{"compound": "(0 1 0) CuTe₂Br surface", "space_group": "P2₁/c", "system": "slab thickness = 7.2 Å", "method": "PBE", "surface energy per unit area [J m⁻²]": 0.23}
{"compound": "MgSiN₂ (magnesium silicon nitride)", "space_group": "R-3m", "system": "(11-20) face, slab thickness = 8.5 Å", "method": "PBE", "remark": "doubtful: it includes the strain energy of another functional's geometry", "surface energy per unit area [J m⁻²]": 1.96}
{"compound": "TeMoO₆", "space_group": "P4cc", "method": "r²SCAN", "V/N [Å³ per atom]": 13.1}
{"compound": "rock-salt PbSe", "space_group": "Fm-3m", "system": "neutral Pb vacancy, 32-atom cell", "method": "PBE", "remark": "doubtful", "total magnetization of the cell [Bohr magnetons]": 0.327, "maximum site-projected spin moment [Bohr magnetons]": 0.020}
{"compound": "BaSc₂B₂O₇", "space_group": "R32", "method": "MACE-MPA-0 (machine-learned potential)", "compression modulus [GPa]": 74}
{"compound": "orthorhombic tungsten telluride", "system": "two-dimensional crystal, 3-layer slab", "method": "PBE+D3(BJ)", "cleavage energy E_cl [J m⁻²]": 0.59}
{"compound": "MoSSe", "space_group": "P-3m1", "method": "optB88-vdW", "calculated band gap [eV]": 0.57, "observed": "MoSSe (P3m1): optical gap = 1.68 eV (film, 1 layer, photoluminescence)"}
{"compound": "NiFe", "space_group": "R-3m", "system": "neutral Va_Fe center, 32-site supercell, μ_Ni at the Ni-rich limit", "method": "r²SCAN", "remark": "doubtful: it includes the strain energy of another functional's geometry", "E_form [eV]": 1.68}
{"compound": "Co (cobalt metal)", "space_group": "Fm-3m", "method": "PBE", "net magnetic moment μ [μ_B/atom]": 1.61, "observed": "saturation moment per atom = 1.751 μB (fcc, extrapolated from measurements above the hcp-fcc transformation)"}
{"compound": "SrGaAl", "system": "thin film exposing the (11-20) face, thickness ≈ 11 Å, Sn substituted for the outermost Al", "method": "PBEsol", "mean density of states in a window of roughly ±0.2 eV centred on E_F [states/eV per atom]": 0.634}
{"compound": "(11-20) ordered Si₀.₅Sn₀.₅ surface", "space_group": "R-3m", "system": "4.2 Å thick hydrogen-passivated film", "method": "PBE", "valence band maximum below the vacuum level [eV]": 5.06}
{"compound": "HfSnTe₃S", "space_group": "Pm", "system": "two-dimensional crystal, layer count 1", "method": "r2SCAN+rVV10", "calculated band gap [eV]": 0.00}
{"compound": "FeNi₂", "space_group": "I4/mmm", "method": "PBE", "net magnetic moment μ [μ_B/atom]": 1.28, "observed": "FeNi2 (alloy, Fm-3m): saturation moment per atom = 1.444 μB (2 K, SQUID)"}
{"compound": "GeSb₂Te₄ (GST-124)", "space_group": "R3m", "system": "two-dimensional crystal, layer count 1", "method": "LDA", "remark": "doubtful", "electron affinity [eV]": 5.05}
{"compound": "Th2S3-type Ti2O3", "space_group": "Pnma", "system": "(100) surface, 3.9 Å film", "method": "PBEsol", "electron affinity [eV]": 4.09}
{"compound": "(0 1 0) HfWO₄ surface", "space_group": "Cmmm", "system": "slab thickness = 10.4 Å", "method": "r²SCAN", "mean density of states in a window of roughly ±0.2 eV centred on E_F [states/eV per atom]": 0.563}
{"compound": "Hf₂TiC₃", "space_group": "I4/mmm", "system": "neutral Hᵢ center, 30-atom supercell, referenced to the pure elements", "method": "r²SCAN", "remark": "doubtful: it includes the strain energy of another functional's geometry", "E_form [eV]": 0.76}
{"compound": "Ga2Al3PAs4", "space_group": "I-4m2", "method": "PET-MAD-S 1.6 (machine-learned potential)", "V/N [Å³ per atom]": 22.4}
{"compound": "α-quartz GeO2", "space_group": "P3221", "system": "(0001) surface, 5.7 Å film", "method": "PET-OMat-S (machine-learned potential)", "surface energy per unit area [J m⁻²]": 1.54}
{"compound": "WMoSSe₃", "space_group": "P3m1", "system": "Te_Se center (site 1 of 3), substitution level 1/12", "method": "vdW-DF2", "remark": "doubtful: it includes the strain energy of another functional's geometry", "energy of substitution [eV]": 0.86}
{"compound": "TiSiO₄ (titanium orthosilicate)", "space_group": "Pmn2₁", "method": "PBE+U", "m_e* [m₀]": 1.19}
{"compound": "HfO2", "space_group": "P42/nmc", "system": "(100) surface, 19.5 Å film", "method": "HSE06@PBE", "remark": "doubtful: the k-points may have missed a band edge, or a crossing of bands", "electron affinity [eV]": 1.25, "observed": "HfO2 (phase not stated): electron affinity = 2.7 eV"}
{"compound": "Mo2C", "space_group": "Pbcn", "system": "(001) surface, 7.8 Å film", "method": "PBEsol", "mean density of states in a window of roughly ±0.2 eV centred on E_F [states/eV per atom]": 0.757}
{"compound": "AlB2-type niobium diboride", "system": "Ta_Nb center, +1.2% biaxial strain in the (0001) plane, 1/8 doping", "method": "rev-vdW-DF2", "mean density of states in a window of roughly ±0.4 eV centred on E_F [states/eV per atom]": 0.316}